C14H16N2O6Zn (P-1): calculated and measured properties

Volume
- calculated, r²SCAN+rVV10: 9.15 Å³/atom
- lab: 9.54 Å³/atom (298 K, diffraction)